tantalum dioxyfluoride [P4/mmm, #123] was studied in SCAN, where its calculated smallest direct gap equals 2.879 eV. Measurements on TaO2F (perovskite-type with empty A site, Pm-3m) find a band gap of 4.1 eV (powder, diffuse reflectance).